Calculated properties

Calculations on Ca2Ag8BiSb [P-4m2] (sheared by +2.25% between the [100] and [001] axes) with HISS yield a calculated band gap E_g of 0.00 eV.
With HSE06+D3(BJ), we obtain for CoSnBi [R-3m] a calculated band gap E_g of 0.00 eV.
Calculations on C14H16Cl2N2O6 [P-1] (at 0.5 GPa) with DD-RSH-CAM yield a calculated band gap E_g of 4.21 eV.
With HSE06 hybrid DFT, we obtain for PtAu4Cu3 [Pmmm] a calculated band gap E_g of 0.00 eV.
With r2SCAN meta-GGA, we obtain for Sn4S3Te [C2/c] (keeping the Pb4S3Te lattice) a calculated band gap E_g of 0.00 eV.
Calculations on H4MnAs3NS6 [R3] (+1.5% biaxial strain in the (0001) plane) with r2SCAN0 yield a calculated band gap E_g of 4.00 eV. In the lab, unstrained H4MnAs3NS6 (R3) shows a band gap of 2.08 eV (optical absorption edge).
Calculations on CsCdSb [P63mc] with r2SCAN0 yield a calculated band gap E_g of 1.19 eV.
Calculations on MgCd2Hg2Se5 [C2] with HSE06 hybrid DFT yield a calculated band gap E_g of 1.09 eV.